Simulation summary

Crystal, Space group, System, Theory, Result, observed
monoclinic SrGeN2O8, "C2/m, No. 12", -, CAM-B3LYP, calculated band gap 8.47 eV, -
Al5N2P3, Imm2, on the lattice of Al5N2As3, GW (G0W0@r²SCAN), calculated band gap 1.20 eV, -
rhombohedral Ti2N, "R-3m, No. 166", -, LDA, formation energy -1.58 eV per atom, Ti2N (P42/mnm): formation enthalpy = -397.4 kJ/mol (handbook value quoted as experimental)
rhombohedral GaAlNP, "R3m, No. 160", -, PBEsol, elastic constant C44 51.90 GPa; Poisson's ratio (Hill average) 0.296; Vickers hardness (empirical estimate) 7.809 GPa; longitudinal speed of sound in a polycrystal 6.845 km/s; transverse speed of sound in a polycrystal 3.685 km/s; elastic Debye temperature 491.8 K, -
rhombohedral CdSnO3, "R3c, No. 161", -, r²SCAN, lattice constant a 5.531 Å; lattice constant c 14.03 Å; density 7.481 g/cm³; mean distance to the nearest neighbour 2.081 Å, "CdSnO3 (perovskite type, Pnma): density = 7.615 g/cm³ (X-ray cell volume)"
rhombohedral KIrSe2, "R-3m, No. 166", -, PET-OMat-S+D3(BJ) (machine-learned potential), shear modulus (Hill average) 37.15 GPa; Young's modulus (Hill average) 93.11 GPa; elastic constant C11 150.2 GPa; elastic constant C12 39.01 GPa; elastic constant C13 36.90 GPa; elastic constant C33 73.16 GPa, -
tetragonal Zn2SnGeN4, "I-4, No. 82", -, LDA, calculated band gap 0.84 eV, -
triclinic Li2MgGeSeS3, "P1, No. 1", -, r²SCAN+SOC, volume 21.7 Å³ per atom, -
beta-MoNi4, -, -1.5% isotropic strain within the (001) plane, r²SCAN, volume 11.2 Å³ per atom, unstrained MoNi4 (I4/m): volume = 11.66 Å³/atom (diffraction)
triclinic Hf2Se4BrCl3, "P1, No. 1", -, HSE06+D3(BJ), mean electron effective mass 0.95 electron masses, -
orthorhombic Pt2Pd2Mg, "Immm, No. 71", -, HSE06, density of states within about 0.4 eV of the Fermi level 0.570 states/eV per atom, -
trigonal CdHg2SeTe2, "P3m1, No. 156", -, PET-OMat-S (machine-learned potential), bulk modulus 36 GPa, -